DFT results

Task: estimate the LDA result for SnZrHfS$_{6}$ (space group P3m1) (+2% (0001) biaxial strain, out-of-plane dimension fixed).
Answer: electron effective mass 0.54 m₀

Q: What does GFN1-xTB (tight binding) give for HfTi3N4 (space group C2/m) (-1.2% biaxial strain in the (100) plane)?
A: The volume per atom is 9.3 Å³ per atom.

Q: What does PBEsol give for RuZrSr$_{2}$O$_{6}$ (space group I4/m)?
A: The unit-cell edge length a is 5.629 Å, the c-axis lattice parameter is 8.073 Å, the calculated density is 6.018 g/cm^3, the mean nearest-neighbor separation is 2.109 Å, the d$_{min}$(O–first shell) is 1.972 Å and the longest O–X distance (X = first-shell neighbor) is 2.065 Å.

Q: What does r²SCAN+D3(BJ) give for GaB3N4 (space group C2/m)?
A: The calculated density is 3.296 g/cm^3, the mean nearest-neighbor separation is 1.507 Å, the unit-cell edge length a is 27.30 Å, the lattice constant b is 2.616 Å, the c-axis lattice parameter is 4.476 Å and the interaxial angle β in the conventional cell is 94.32 degrees.

Q: What does r²SCAN+D3(BJ) give for zirconium tetrachloride (ZrCl$_{4}$) (space group P2/c) (remark: doubtful)?
A: The volume per atom is 27.3 Å³ per atom.
As measured, it has a volume of 27.82 Å³/atom (diffraction).

Task: estimate the MACE-MPA-0 (machine-learned potential) result for lithium niobate (LiNbO$_{3}$) (space group R-3c).
Answer: volume per atom 10.2 Å³ per atom
As measured, it has a volume of 10.29 Å³/atom (diffraction).

Task: estimate the PBEsol result for Al$_{2}$NiPt (space group Pmn2$_{1}$) (-1% biaxial strain parallel to (100)).
Answer: unit-cell edge length a 4.156 Å, lattice constant b 5.081 Å, c-axis lattice parameter 5.094 Å, calculated density 9.501 g/cm^3, mean nearest-neighbor separation 2.478 Å and d$_{min}$(Pt–first shell) 2.511 Å

Task: estimate the PBE result for Sc$_{2}$CdS$_{4}$ (space group I-4) (in the unit cell of CdAl$_{2}$S$_{4}$).
Answer: harmonic mean of the directional hole effective masses 2.044 m₀

Q: What does PET-OMat-S (machine-learned potential) give for Sn$_{3}$Si$_{7}$ (space group R3m) (-2.4% (0001) biaxial strain, out-of-plane dimension fixed) (remark: without LO-TO splitting)?
A: The maximum zone-center phonon frequency (no LO-TO splitting) is 479 1/cm.

Q: What does WC give for Ti3ReS8 (space group No. 187) (lattice fixed to that of Mo3ReS8)?
A: The highest spin magnetic moment among all atomic sites is 0.000 μ_B.

Task: estimate the PBE result for Sn$_{6}$Cu$_{5}$Au (space group C2/m) (uniaxial strain ∥ [100]: +1.5%).
Answer: volume per atom 20.2 Å³ per atom

Task: estimate the PBE result for a sheet of ReSSe.
Answer: E$_{form}$ -0.31 eV atom⁻¹